Computed values

compound	symmetry	system	measured	functional	remark	result
ordered Ge0.25Si0.75O2	No. 10	-	-	GGA-PBEsol	-	a 4.248 Å; lattice parameter b 2.730 Å; length of lattice vector c 8.520 Å
Zr4C3N	No. 221	V(C)× defect, supercell size: 32 atoms	-	GGA-PBEsol	-	mean radial displacement of the defect's first coordination shell (positive outward) 0.083 Å; maximum displacement of a host atom from its unrelaxed position 0.086 Å
TaMoS2Se2	No. 187	Cu(i)× defect, 24-atom supercell, referenced to the pure elements	-	r2SCAN+D3(BJ)-ATM	-	formation energy -0.28 eV
FeNiSi2	Pmn21	-	-	MACE-MPA-0 (machine-learned potential)	-	bulk modulus B0 172 GPa
ordered Si0.5Ge1.5N2O	No. 1	-	-	SevenNet-0 (machine-learned potential)	-	atomic volume 13.7 Å^3/atom
low cristobalite (SiO2)	-	(001) surface, 7.0 Å thick film	SiO2 (amorphous): ionisation energy = 9.4 eV	GGA-PBEsol	-	ionization potential (IP) 8.11 eV
CoNiSi4	No. 12	(100) surface, 6.2 Å thick film	-	GGA-PBEsol	-	mean nearest-neighbor separation 2.271 Å; separation of the film's two opposite outermost atomic planes 4.419 Å; smallest interatomic separation 2.247 Å
ordered Zn0.125Hg0.375Cd0.5Te	No. 5	-	-	PET-OMat-S (machine-learned potential)	-	transverse sound velocity vt of the polycrystalline aggregate 1.506 km/s; Debye temperature from elastic constants 152.6 K
GaTe	-	As(Te) defect in a sheet, 1 in every 18 substituted	-	GGA-PBEsol	doubtful: the moment doesn't fit the electron count, so bands are partly filled on this k-mesh	computed max. energy gap near EF 1.223 eV; computed E_LUMO − E_HOMO 0.000 eV
theta-TaN	P-6m2	Hf substituting for Ta, 1 in 18	-	r²SCAN	doubtful	density of states N(E) averaged over approximately EF ± 0.4 eV 0.128 states/eV per atom
MnZnPd2	No. 47	(110) surface, 9.0 Å thick film	-	PW91	doubtful: it includes the strain energy of another functional's geometry	surface energy per unit area 1.21 J/m^2
Fe	No. 225	-	-	LDA	doubtful	density of states N(E) averaged over approximately EF ± 0.2 eV 1.568 states/eV per atom; Fermi-surface average of vF 3.869 10⁵ m/s
NbW2S6	Cm	sheet, 1 layer	-	PBE+D3(BJ)	-	cleaving energy 0.60 J/m^2
Mg2ZnSi2GeP6	No. 8	-	-	GGA-PBEsol	-	E_form -0.17 eV per atom
Ni3TeO6	R3	Fe substituting for Ni (site 3 of 3), 1 in 12	-	GGA-PBEsol	-	substitution energy 0.10 eV
YSc5In2N8	No. 160	C(N) defect (site 7 of 8), 1 in every 24 substituted	-	r2SCAN+D3(BJ)-ATM	doubtful: the moment doesn't fit the electron count, so bands are partly filled on this k-mesh	cell spin magnetic moment 0.537 Bohr magnetons; maximum atom-resolved spin moment 0.139 Bohr magnetons
Ta2O5	No. 65	(010) surface, 6.6 Å thick film	-	GGA-PBEsol	-	ionization potential (IP) 5.67 eV
AlCl3	-	neutral Al vacancy in a sheet, 32-atom cell	-	r²SCAN	-	separation of the outermost nuclei along the surface normal 3.868 Å; mean radial displacement of the defect's first coordination shell (positive outward) -0.003 Å; maximum displacement of a host atom from its unrelaxed position 0.732 Å
Li9Al4	C2/m	(001) surface, 10.3 Å film	-	r2SCAN+D3(BJ)	doubtful: it includes the strain energy of another functional's geometry	surface energy per unit area 0.87 J/m^2
ordered BiI0.75Br0.25	No. 8	Si(Bi) defect (site 3 of 4), 1 in every 12 substituted	-	BLYP+D3	-	computed max. energy gap near EF 0.282 eV; computed E_LUMO − E_HOMO 0.066 eV
Bi2Cl5F	No. 139	-	-	r²SCAN	-	atomic volume 36.0 Å^3/atom
CoPtNi	P4/nmm	-	-	GGA-PBE	-	density of states N(E) averaged over approximately EF ± 0.4 eV 1.224 states/eV per atom; spin polarization P close to the Fermi level -53.04 %; maximum atom-resolved spin moment 1.810 Bohr magnetons
zinc-blende GaSb	F-43m	-	longitudinal speed of sound = 4.26 km/s (298 K), transverse speed of sound = 2.52 km/s, Debye temperature = 270 K (zincblende, 80 K, calorimetric, specific heat)	PET-MAD-S 1.6 (machine-learned potential)	-	speed of sound (longitudinal, polycrystalline) 3.962 km/s; transverse sound velocity vt of the polycrystalline aggregate 2.273 km/s; Debye temperature from elastic constants 244.9 K
K2PdF4	No. 139	(001) surface, 6.4 Å thick film	-	GGA-PBEsol	-	mean nearest-neighbor separation 2.289 Å; separation of the film's two opposite outermost atomic planes 4.108 Å; smallest interatomic separation 2.054 Å
YAlO3	Pnma	(100) surface, 5.3 Å film	-	HSE06@PBE	-	electron affinity 2.17 eV
ThCr2Si2-type BaPd2As2	I4/mmm	(100) surface, 4.5 Å film	-	GGA-PBEsol	-	density of states N(E) averaged over approximately EF ± 0.2 eV 0.520 states/eV per atom
CaGa2	-	(10-10) film, about 8 Å thick, with Sn for the outermost Ga	-	GGA-PBEsol	-	mean nearest-neighbor separation 2.848 Å; separation of the outermost nuclei along the surface normal 6.968 Å; minimum distance d_min from a substitution site to any atom in the rest of the slab 2.839 Å
delafossite InCuO2	No. 166	-	volume = 13.60 Å³/atom (diffraction)	LDA+U	-	atomic volume 13.3 Å^3/atom
ZrNBr	Pmmn	sheet, 1 layer	-	r2SCAN+D3(BJ)	-	reciprocal of the direction-averaged inverse hole effective mass 0.531 m_0
Ta2Nb4CN2	No. 5	Pb(Nb) defect (site 1 of 2), 25% Pb doping	-	GGA-PBE	-	a 5.553 Å; lattice parameter b 9.519 Å; length of lattice vector c 5.004 Å; avg. dopant–NN distance (3 neighbors) 2.585 Å; ΔV/V (per-atom volumes) 7.107 %
MgZn2O3	No. 8	V(Zn)× defect (site 2 of 4), supercell size: 36 atoms	-	GGA-PBE	-	mean radial displacement of the defect's first coordination shell (positive outward) 0.238 Å; maximum displacement of a host atom from its unrelaxed position 0.277 Å
Ni3Sn	Pmmn	(100) surface, 6.3 Å film	bulk Ni3Sn (P63/mmc): band gap = 0 eV (a metal, no gap)	GGA-PBEsol	-	computed band gap 0.00 eV